- In4N2PSb (#8): DFT (r2SCAN) computed band gap 0.00 eV
- Li2TaNbO6 (#146): DFT (PBE) computed band gap 3.53 eV
- Pb2ZrHfO6 (#107), on the lattice of Pb2ZrTiO6: DFT (PBE) computed band gap 2.28 eV
- Mn2OS (#166), no spin: DFT (PBEsol) computed band gap 0.00 eV
- ZrSi2O6 (#5), on the lattice of GeSi2O6: AM05 computed band gap 5.37 eV
- BaSrMg4Bi4 (#164), +2.4% uniaxial strain along [1-100], other dimensions held: HSE06@PBE computed band gap 0.86 eV
- ZrPtS2Se2 (#156): HSE06@PBE computed band gap 0.87 eV
- cubic calcium fluoride, -1% biaxial strain in the (001) plane: GW (G₀W₀@PBE) computed band gap 10.64 eV [observed: unstrained CaF2 (Fm-3m): band gap 12.0 eV]
- Bi2OSe2, sheet, on the lattice of Bi2OS2: PBE+D3(BJ) computed band gap 1.35 eV
- NiAs-type BiRh: DFT (PBEsol) computed band gap 0.00 eV [observed: band gap 0 eV (B8_1, a metal, no gap)]
- tantalum(V) oxide (#139): HSE06@PBE computed band gap 3.44 eV [observed: Ta2O5 (phase not stated): band gap 4.0 eV (approximate)]
- TaVB2 (R-3m): DFT (PBEsol) computed band gap 0.00 eV
- SnWO5 (#6), +5.4% shear strain between [100] and [010]: DFT (PBE) (remark: doubtful: the cells may differ in a second way, such as a distortion that only some of them made, so their differences needn't come from the stated change) computed band gap 0.74 eV
- cubic perovskite PbSnO3 (Pm-3m): GW (G₀W₀@PBE) computed band gap 2.64 eV [observed: PbSnO3 (Fd-3m): band gap 2.8 eV (powder, UV-vis diffuse reflectance)]
- InGaN2 (#156), -1.5% uniaxial strain along [1-100]: HSE06@PBE computed band gap 1.11 eV [observed: In0.5Ga0.5N (alloy, wurtzite, P63mc): band gap 1.75 eV (film, 295 K, optical absorption)]
- MnPd (P-6m2): RPBE (remark: not the ground state) computed band gap 0.00 eV [observed: MnPd (P4/mmm): band gap 0 eV (metallic, no gap)]